| Formula | Space group | System | lab value | Method | Remark | Result |
|---|---|---|---|---|---|---|
| CdBe4S2Se3 | Imm2, #44 | - | - | HSE06 | - | theoretical direct band gap 3.090 eV |
| SiGe | P-6m2, #187 | - | - | r2SCANh | - | theoretical direct band gap 1.278 eV |
| ZrAgGa2 | P4/mmm, #123 | under 3 GPa | - | PET-OMAD-S (machine-learned potential) | - | lowest zone-center optical phonon frequency (negative if imaginary) 89.54 1/cm |
| Na2PbI4 | Cmmm, #65 | biaxial ε∥ = -1.2%, (001) plane | - | PBEsol | - | E_strained − E_unstrained 0.736 meV per atom; half-trace of the in-plane stress tensor (compression negative) -0.269 GPa |
| CsRbLi2Br3Cl | Amm2 | - | - | HSE06 | - | theoretical VBM–CBM gap 5.65 eV |
| Ti3Rh5 | P4/mmm, #123 | - | - | SevenNet-l3i5 (machine-learned potential) | doubtful: it relaxed to a cell whose proportions differ from the given one's by over 8% | formation energy -0.73 eV per atom |
| Al8P7As | P3m1, #156 | - | - | PBEsol | - | c13 44.70 GPa; c33 168.2 GPa; c44 35.11 GPa; Poisson's ratio (Voigt–Reuss–Hill average) 0.283; hardness (Vickers, empirical estimate) 6.518 GPa; longitudinal sound speed in the polycrystalline material 7.489 km s⁻¹ |
| Hf2Mn3Ga | R-3m | - | - | PBEsol | - | lowest zone-center optical phonon frequency (negative if imaginary) 109.3 1/cm |
| Ir3Zn | I4/mmm | - | - | PET-OMat-S (machine-learned potential) | without LO-TO splitting | highest phonon wavenumber at q = 0 (without LO–TO splitting) 214 1/cm |
| ScNbSe4 | P2/c | - | - | MVS | doubtful: the gap is so narrow that the bands may be crossed or inverted | theoretical direct band gap 0.158 eV |
| FrBe2BO3F2 | R32 | - | - | BEEF-vdW | - | c13 23.49 GPa; c33 46.91 GPa; c44 18.74 GPa; Poisson's ratio (Voigt–Reuss–Hill average) 0.242; longitudinal sound speed in the polycrystalline material 4.856 km s⁻¹; S-wave velocity of the polycrystalline material 2.835 km s⁻¹ |
| KRb3Ag4Se4 | I4mm | - | - | HSE06 | - | theoretical VBM–CBM gap 1.36 eV |
| cubic antiperovskite Li3OI | - | - | - | r2SCAN | - | me* 0.34 mₑ |
| BaSrMo2O8 | Pm | +1.6% biaxial strain in the (100) plane, other dimensions held | BaSrMo2O8 (alloy, I41/a): band gap = 4.71 eV (nanostructure, UV-visible absorption) | DSH | - | theoretical VBM–CBM gap 7.64 eV |
| Sr2Mn2SnGe | Imma | - | - | PET-OMat-S (machine-learned potential) | not the ground state | Hill-averaged shear modulus GH 21.30 GPa; Hill-averaged Young's modulus 52.66 GPa; Γ-point frequency of the computational cell's topmost phonon branch 184.1 1/cm; Poisson's ratio (Voigt–Reuss–Hill average) 0.236; longitudinal sound speed in the polycrystalline material 3.538 km s⁻¹; S-wave velocity of the polycrystalline material 2.079 km s⁻¹ |
| Ga5P3Sb2 | R3m, #160 | +3% equibiaxial strain in (11-20), other strain components zero | - | PBEsol | without LO-TO splitting | highest phonon wavenumber at q = 0 (without LO–TO splitting) 328 1/cm |
| Sc3PtO | Pm-3m, #221 | - | - | LDA | - | bulk modulus 150 GPa |
| CuPd2 | I4/mmm, #139 | - | - | HSE06 | - | electronic density of states near the Fermi level (within about 0.2 eV) 0.380 states/eV per atom; Fermi-surface average of vF 8.394 10⁵ m/s |
| chalcopyrite cadmium tin phosphide | I-42d, #122 | +3% [110]/[001] shear strain | - | HSE06 | - | mean nearest-neighbour distance 2.526 Å; smallest first-neighbour distance of tin 2.507 Å; maximum first-shell bond length around tin 2.530 Å |
| SrCa2P2 | P-3m1 | - | - | r2SCAN | without LO-TO splitting | highest phonon wavenumber at q = 0 (without LO–TO splitting) 266 1/cm |
| In3Ga2P2Sb3 | C2 | - | - | PBEsol+D3(BJ) | doubtful: it includes the strain energy of another functional's geometry | formation energy -0.08 eV per atom |
| Ba2H3Br | P-3m1 | +1.5% shear strain between [11-20] and [1-100] | - | evGW@r2SCAN | - | theoretical direct band gap 4.845 eV |
| Si3C | P-3m1, #164 | - | - | TM | - | formation energy 0.24 eV per atom |
| In3AlP4 | Amm2, #38 | - | In3AlP4 (alloy, P63mc): band gap = 2.05 eV (nanostructure, 300 K, cathodoluminescence) | PBEsol | - | theoretical VBM–CBM gap 1.05 eV |
| Cd2STe | P-4m2, #115 | +1.2% strain applied along the [100] axis | - | r2SCAN | - | E_strained − E_unstrained 0.507 meV per atom; stress along the uniaxial loading direction (positive for tension) 0.530 GPa |
| Li2GeMoN4 | I-4, #82 | - | - | PBEsol+DMFT | - | largest persistent d-electron local moment in the paramagnet 0.000 μ_B; max. instantaneous d moment 1.655 μ_B |
| Ag2CdPbS4 | I-42m, #121 | - | - | PET-MAD-S 1.6+D3(BJ) (machine-learned potential) | - | Hill-averaged shear modulus GH 10.88 GPa; Hill-averaged Young's modulus 30.64 GPa; c11 61.96 GPa; c12 51.62 GPa; c13 51.39 GPa; c33 64.03 GPa |
| Ta3B4 | Immm, #71 | - | - | HSE06 | - | theoretical VBM–CBM gap 0.00 eV |
| Mg3InN3 | P4/mmm, #123 | - | - | HISS | - | electronic density of states near the Fermi level (within about 0.2 eV) 0.275 states/eV per atom; Hill-averaged shear modulus GH 34.09 GPa; Hill-averaged Young's modulus 92.47 GPa; c11 144.7 GPa; c12 109.2 GPa; c13 42.73 GPa |
| TaSi4C3Ge2 | Cm, #8 | - | - | PET-OMAD-S (machine-learned potential) | - | lowest zone-center optical phonon frequency (negative if imaginary) -159.8 1/cm |
| Zr2InZn6 | P6/mmm, #191 | - | - | SG4 | without LO-TO splitting | highest phonon wavenumber at q = 0 (without LO–TO splitting) 229 1/cm |
| barium nickelate (BaNiO3) | P6_3mc, #186 | +2.4% uniaxial deformation along [1-100], cell otherwise fixed | - | PBEsol | doubtful: the cells may differ in a second way, such as a distortion that only some of them made, so their differences needn't come from the stated change | theoretical direct band gap 1.165 eV |